Crystal; Space group; System; Theory; Remark; Result; experimental value
TiCo; Pm3̄m; -; MEAM (force field); without LO-TO splitting; highest zone-center phonon frequency 307 cm-1; -
Y₂InGa₃N₆; P31m; biaxial ε∥ = -2%, (0001) plane; PBEsol; -; "lattice constant a 5.826 Å; lattice constant c 5.644 Å; density 5.864 g/cm³; mean distance to the nearest neighbour 1.999 Å; shortest distance from Ga to its first shell of neighbours 1.917 Å; longest distance from Ga to its first shell of neighbours 2.038 Å"; -
Ba3AlAs3; Cmce; +3% biaxial strain in the (001) plane; PBEsol; -; volume 33.1 Å³/atom; unstrained Ba3AlAs3 (Cmce): volume = 32.33 Å³/atom (200 K, diffraction)
GaAl3O6; Cm; -0.8% uniaxial strain along [001]; PBE; -; hole mass (harmonic mean over directions) 3.817 m_e; -
FeNi₃Zn₃O₈; R3̄m; -; PBE+U; -; volume 10.3 Å³/atom; -
zinc-blende ZnS; F-43m; -2.4% uniaxial strain along [110], other dimensions held; PBE; -; "mean distance to the nearest neighbour 2.337 Å; shortest distance from Zn to its first shell of neighbours 2.337 Å; longest distance from Zn to its first shell of neighbours 2.347 Å"; -
Ga7SbAs8; Pm; -; MACE-MPA-0 (machine-learned potential); without LO-TO splitting; highest zone-center phonon frequency 246 cm-1; -
LaFeS₃; Pm3̄m; -; SevenNet-l3i5 (machine-learned potential); -; lowest optical phonon at the zone centre (negative if imaginary) -130.5 cm⁻¹; -
La₂CoTiO₆; Fm3̄m; -; PBE; not the ground state; largest spin moment on one atom 2.460 μB; La2CoTiO6 (P21/c): ordered moment = 2.88 μB (for Co, 1.5 K, neutron powder diffraction)
YScO₃; R3̄c; -; PBEsol; -; formation energy -3.57 eV/atom; -
rock-salt ScAs; Fm-3m; -; PBEsol; -; volume 19.9 Å³/atom; volume = 20.39 Å³/atom (diffraction)
Ba₂CrMnO₆; Fm3̄m; -; PBE+U; -; net magnetic moment 0.10 μB/atom; -
Ti₄In₂NO; P3̄m1; -; PBEsol; -; "density 6.686 g/cm³; mean distance to the nearest neighbour 2.298 Å; lattice constant a 3.052 Å; lattice constant c 13.89 Å; mean distance from the N site to its 6 nearest neighbours 2.079 Å"; -
Hg₅Zn₃S₇Se; P3m1; biaxial ε∥ = -1%, (112̄0) plane; PET-MAD-S 1.6 (machine-learned potential); -; volume 23.7 Å³/atom; -
Pd₄BC; I422; using the Ni₄BC cell parameters; WC; -; calculated band gap 0.00 eV; -
Co₂Ni₅Al₇; P2/m; -; LDA; -; calculated band gap 0.00 eV; -
Fe₂CoNi; Pmm2; -; EAM (force field); "doubtful: it relaxed to a cell whose proportions differ from the given one's by over 8%; without LO-TO splitting"; highest zone-center phonon frequency 314 cm-1; -
δ-TiH₂; Fm3̄m; pressure: 3 GPa; LDA; -; "density of states within about 0.2 eV of the Fermi level 0.545 states/eV per atom; mean Fermi velocity 1.997 10⁵ m/s"; -
Sr₂ZrHfO₆; Pmm2; -; PBEsol; -; "density 6.427 g/cm³; mean distance to the nearest neighbour 2.166 Å; lattice constant a 4.105 Å; lattice constant b 8.216 Å; lattice constant c 4.144 Å; mean distance from the Hf site to its 6 nearest neighbours 2.058 Å"; -
ordered In₀.₅Ga₀.₅Te; -; 2D slab; r2SCAN; doubtful; ionization energy 5.64 eV; -
PbBi; P6̄m2; -; PBE; -; "density 10.84 g/cm³; mean distance to the nearest neighbour 3.490 Å; lattice constant a 3.490 Å; lattice constant c 6.046 Å; shortest distance from Pb to another atom 3.490 Å"; -
2H delafossite CuInO₂; -; uniaxial [0001] strain of +3%; PBEsol; -; volume 13.8 Å³/atom; unstrained CuInO2 (R-3m): volume = 13.60 Å³/atom (diffraction)
Au₅Bi; R32; -; PBE; -; volume 20.1 Å³/atom; -
PbCd₅S₂Se₄; Cm; -; PBEsol; -; volume 28.5 Å³/atom; -
Pd₂Au₃Cu₂Si₃; P2/m; +1.6% [010] uniaxial strain, lateral dimensions fixed; PBE; doubtful: the k-mesh, or the interpolation on it, may be too coarse; density of states within about 0.2 eV of the Fermi level 0.316 states/eV per atom; -
Tb₃Fe₂Pd₂Pb₄; Immm; -; PBE; -; "lattice constant a 3.701 Å; lattice constant b 4.857 Å; lattice constant c 28.15 Å"; -
Zr₄S₅SeTe₂; P3m1; pressure: 2 GPa; PBE+D3(BJ); doubtful; lattice constant c 24.11 Å; -
K₃TaO₈; I4̄2m; biaxial ε∥ = +0.8%, (001) plane; PBE0@PBE; -; calculated smallest direct gap 6.483 eV; -
ordered WGe₀.₅Si₁.₅; Amm2; biaxial ε∥ = -2.25%, (001) plane; MACE-MPA-0 (machine-learned potential); -; volume 13.4 Å³/atom; -
IrRu₇Ge₂Si₆; Pm; -; PET-OMat-S (machine-learned potential); -; bulk modulus 208 GPa; -
PtPd; P4/mmm; using the PtAu cell parameters; PBE; -; "elastic constant C33 155.6 GPa; elastic constant C44 35.14 GPa"; -
ZrCo₂; Fd3̄m; using the TiCo₂ cell parameters; PBEsol; -; density of states at the Fermi level 1.072 states/eV per atom; -